DFT (r2SCAN) run on Tc5Sr4O15 (space group P4/m) finished: bulk modulus = 196 GPa
r2SCAN+rVV10 run on Bi2YSbTe6 (space group C2/m) finished: density = 6.66 g/cm³, energy above competing phases = 23 meV/atom, cohesive energy = 3.29 eV/atom
DFT (r2SCAN) run on SrNi5Si2P (space group Cmcm) finished: formation energy = -0.65 eV per atom
DFT (r2SCAN) run on AgPd3Ni2 (space group P4/mmm) finished: shear modulus = 58 GPa, Young's modulus = 155 GPa
DFT (r2SCAN) run on HgMg3O4 (210) surface (space group Pmn21) finished: surface energy = 1.16 J/m²
r2SCAN+rVV10 run on SnGeO (space group C2/m) finished: density = 6.03 g/cm³, energy above competing phases = 81 meV/atom, cohesive energy = 4.35 eV/atom, states at Fermi level = 0.04 per eV per atom
DFT (r2SCAN) run on Fe3Ge (space group P63/mmc) finished: formation energy = -0.06 eV per atom
DFT (r2SCAN) run on LaHfO (space group P4/nmm) finished: calculated band gap = 0.00 eV
r2SCAN+rVV10 run on LiHg2FeTe4 (space group I-42m) finished: net magnetic moment = 0.00 μB per atom
DFT (r2SCAN) run on InMgLa2 (space group Pm-3m) finished: density = 5.52 g/cm³, energy above competing phases = 34 meV/atom, cohesive energy = 3.38 eV/atom, states at Fermi level = 1.15 per eV per atom
derived from diffusion Monte Carlo on cohesion (with LDA's fixed nodes) and from the RPA on formation and cohesion (on r2SCAN's orbitals) run on Ca4P2Te (space group I-42d) finished: shortfall of the RPA's cohesive energy = 0.21 eV per atom
r2SCAN+rVV10 run on sulvanite NbCu3Te4 finished: volume = 25.7 Å³ per atom
r2SCAN+U run on In2O3 (indium oxide) (space group P-4m2) finished: volume = 14.1 Å³ per atom [measured: In2O3 (R-3c): volume = 12.61 Å³/atom (diffraction)]
DFT (r2SCAN) run on Ru3ScGe (space group P21/m) finished: volume = 15.6 Å³ per atom
DFT (r2SCAN) run on GaCo2B (space group P-6m2) finished: largest atomic moment = 0.94 μB, magnetisation = 0.00 T, size of the spin polarisation at Fermi level = 0.00 %, lead of parallel spins over the best other order = -17.3 meV per magnetic atom
DFT (r2SCAN) run on Sn2RuSc (space group Pnma) finished: density = 7.79 g/cm³, energy above competing phases = 107 meV/atom, cohesive energy = 4.60 eV/atom, states at Fermi level = 0.44 per eV per atom
r2SCAN+rVV10 run on Cu2PSe4F (space group P-42m) finished: density = 4.94 g/cm³, energy above competing phases = 36 meV/atom, cohesive energy = 3.46 eV/atom, states at Fermi level = 0.75 per eV per atom
DFT (r2SCAN) run on Al2PtFe (space group Fm-3m) finished: volume = 13.2 Å³ per atom
DFT (r2SCAN) run on SnZnNi3FeTi2 (space group R3m) finished: volume = 13.3 Å³ per atom
DFT (r2SCAN) run on Ba3Nb16O23 (space group Cmmm) finished: shear modulus = 108 GPa, Young's modulus = 273 GPa
DFT (r2SCAN) run on MnSb2 (manganese diantimonide) (space group Pa-3) finished: volume = 24.3 Å³ per atom
DFT (r2SCAN) run on CrVNb2As4 (space group P2/m) finished: density = 7.07 g/cm³, energy above competing phases = 57 meV/atom, cohesive energy = 4.67 eV/atom, states at Fermi level = 0.39 per eV per atom
hybrid DFT (HSE06) run on CaMnO3 (space group Pnma) finished: calculated band gap = 2.59 eV [measured: band gap = 1.55 eV (onset of optical conductivity)]
DFT (r2SCAN) run on Mn2La3N6 (001) surface (space group I4/mmm) finished: work function = 2.91 eV
spin-polarised G0W0 from HSE06 run on HgNi3O4 (space group P-3m1), start: HSE06 finished: margin from the conduction edge up to the lowest empty d level by G0W0 from HSE06 = 3.44 eV
r2SCAN+rVV10 run on NbTi3P5 (space group C2/m) finished: density = 4.29 g/cm³, energy above competing phases = 206 meV/atom, cohesive energy = 5.31 eV/atom, states at Fermi level = 0.59 per eV per atom
r2SCAN0 run on Li2BeCl4 (space group Fd-3m) finished: calculated band gap = 8.31 eV
hybrid DFT (HSE06) run on WMgSrBaO6 (space group F-43m) finished: calculated band gap = 4.33 eV
DFT (r2SCAN) run on V5Ru2Pt3 (space group P4/mmm) finished: volume = 14.1 Å³ per atom
PBEsol+DMFT at 600 K run on Ti4CN3 (space group R-3m) finished: magnetic ions' share of the states at the poorer edge of the gap by DMFT, taken as 0 if there is no gap or a wide band sets it = 0.00 %
DFT (r2SCAN) run on Co2MnYB2 (space group P6/mmm) finished: bulk modulus = 178 GPa
r2SCAN+rVV10 run on GaBiO2 (space group P-3) finished: net magnetic moment = 0.00 μB per atom